DFT results

Nb2InC MAX phase | PBE (remark: doubtful: it includes the strain energy of another functional's geometry) | heat of formation -0.44 eV per atom
cubic KSrWNbO6 [F-43m] | r2SCAN | density 6.535 g/cm³ | avg. NN distance r_NN 2.145 Å | unit cell dimension a 7.977 Å | average nearest-neighbor distance at the 12-coordinate Sr site 2.821 Å
monoclinic tungsten molybdenum sulfide WMoS4 [Pm], under biaxial strain of +1% in the (001) plane, other dimensions fixed | HSE06@PBE | theoretical electronic band gap 1.30 eV; vs measured: unstrained WMoS4 (alloy, P63/mmc): band gap 1.4 eV (photoluminescence at ambient conditions)
WMoS2Se2 [P3m1], at 2 GPa | PBE0@PBE | theoretical electronic band gap 1.68 eV; vs measured: WMoS2Se2 (alloy, P63/mmc): optical gap 1.74 eV (nanostructure, UV-Vis absorbance)
Sr2ZrTiO6 [I4/m] | PBE+U (remark: doubtful: it includes the strain energy of another functional's geometry) | energy difference ΔE with respect to the Amm2 phase -31.52 meV/atom
monoclinic Sn3SiO8 [C2/m] | GLLB-SC | average electron effective mass 0.29 m0
monoclinic Ge3Si [C2/m], under biaxial strain of -3% in the (001) plane, other dimensions fixed | PBEsol | energy difference ΔE with respect to the unstrained lattice 24.63 meV/atom | average in-plane stress (tensile positive) -6.343 GPa
W2CoPtP2 [Pmn21], -1.5% biaxial strain in the (001) plane, other dimensions held | PET-MAD-S 1.6 (machine-learned potential) | energy difference ΔE with respect to the unstrained lattice 9.848 meV/atom | average in-plane stress (tensile positive) -8.229 GPa
cubic Ti-W compound TiW [Pm-3m], under uniaxial strain of -1.2% in the [111] direction | SevenNet-0 (machine-learned potential) | wavenumber of the lowest-lying optical phonon at the Brillouin zone centre (negative if imaginary) 161.2 cm-1
tetragonal lead zirconium titanium oxide Pb2ZrTiO6 [P4/mmm] | PBEsol (remark: doubtful) | average electron effective mass 0.74 m0
marcasite-type RuAs2, under biaxial strain of +2.4% in the (001) plane, other dimensions fixed | PBEsol | wavenumber of the lowest-lying optical phonon at the Brillouin zone centre (negative if imaginary) 123.2 cm-1
triclinic magnesium cadmium zinc oxide MgCdZnO3 [P1], ordering with Cm symmetry, 56% of pairs unlike | PBEsol | density 5.252 g/cm³ | avg. NN distance r_NN 2.003 Å